Computed values

diantimony tritelluride, nanosheet
functional: WC
computed lowest direct band-gap energy E_dir: 0.857 eV

Ga₈As₇P in P3m1, no. 156, -1.6% biaxial strain in the (0001) plane
functional: HSE06@PBE
computed lowest direct band-gap energy E_dir: 1.499 eV

HCdOCl in P6₃mc, no. 186, +2.4% uniaxial strain along [11-20]
functional: GW (G0W0 from PBE)
computed lowest direct band-gap energy E_dir: 4.191 eV

In4As3P in P-43m
functional: SCAN
computed lowest direct band-gap energy E_dir: 0.179 eV

antifluorite disodium selenide
functional: HSE06@PBE
computed lowest direct band-gap energy E_dir: 2.959 eV

GeSi₅N₈ in Pm, no. 6, +1% biaxial strain in the (001) plane
functional: DFT-r2SCAN
computed lowest direct band-gap energy E_dir: 4.736 eV

PbFCl-type CaFI
functional: GW (G0W0 from PBE)
computed lowest direct band-gap energy E_dir: 6.616 eV

Pb₃S₂Se in P3̄m1, no. 164
functional: DFT-PBEsol
computed lowest direct band-gap energy E_dir: 0.182 eV

ZnTe in F-43m, at 4 GPa
functional: HSE06@PBE
computed lowest direct band-gap energy E_dir: 2.327 eV
measured: ZnTe (cubic, F-43m) at ambient pressure: band gap = 2.25 eV (300 K)

Cd₃Zn₃Se₂Te₄ in P3m1, no. 156, +1% uniaxial strain along [1-100]
functional: HSE06@PBE
computed lowest direct band-gap energy E_dir: 0.828 eV

4H-carborundum, at 5 GPa
functional: GW (G0W0 from PBE)
computed lowest direct band-gap energy E_dir: 4.297 eV
measured: SiC (cubic, F-43m) at ambient pressure: smallest direct gap = 6.0 eV (300 K)

GaAl₄PAs₄ in R3m, no. 160, -2% biaxial strain in the (0001) plane
functional: BLYP
computed lowest direct band-gap energy E_dir: 1.536 eV

h-boron nitride, at 4 GPa
functional: HSE06@PBE
computed lowest direct band-gap energy E_dir: 4.448 eV
measured: BN (hexagonal (h-BN), P63/mmc): smallest direct gap = 6.45 eV (film, doped, 300 K, photocurrent excitation spectroscopy)

chalcopyrite ZnSiAs2 in I-42d, -2% biaxial strain in the (100) plane
functional: HSE06@PBE
computed lowest direct band-gap energy E_dir: 1.560 eV
measured: unstrained ZnSiAs2 (chalcopyrite, I-42d): smallest direct gap = 2.13 eV (300 K, A transition, pseudodirect material)

Ge₅Si₇ in P3m1, no. 156
functional: SCAN
computed lowest direct band-gap energy E_dir: 0.612 eV

B1 yttrium(III) nitride
functional: AM05
remark: doubtful: the gap is so narrow that the bands may be crossed or inverted
computed lowest direct band-gap energy E_dir: 0.455 eV
measured: smallest direct gap = 1.45 eV (powder, optical absorption edge)

Sn5S7Se3 in P3m1, P3m1 order with 10% unlike pairs
functional: DFT-PBE
computed lowest direct band-gap energy E_dir: 0.953 eV

GaAlPSb in Pmm2, no. 25
functional: DFT-HSE06
remark: doubtful: the step to a band edge, which was taken from another method's bands, may not hold here
computed lowest direct band-gap energy E_dir: 1.073 eV

CsInI₄ in Cmmm, no. 65
functional: DFT-PBEsol
computed lowest direct band-gap energy E_dir: 1.072 eV

GaAl₃O₆ in R3̄, no. 148
functional: PBE0@PBE
computed lowest direct band-gap energy E_dir: 7.355 eV
measured: GaAl3O6 (alloy, R-3c): band gap = 7.88 eV (film, XPS energy-loss onset)

GeSi2O6 in C2, +1.5% uniaxial strain along [010]
functional: HSE06@PBE
computed lowest direct band-gap energy E_dir: 6.682 eV

Mo₂SSe₃ in P3m1, no. 156
functional: HSE06@PBE
computed lowest direct band-gap energy E_dir: 1.731 eV

2H-plumbous iodide, -3.6% biaxial strain in the (0001) plane, other dimensions held
functional: GW (G0W0 from PBE)
computed lowest direct band-gap energy E_dir: 2.869 eV
measured: unstrained PbI2 (P-3m1): band gap = 2.3 eV

LuGaPAs in Pmm2, +0.8% biaxial strain in the (010) plane
functional: PBE0@PBE
computed lowest direct band-gap energy E_dir: 2.177 eV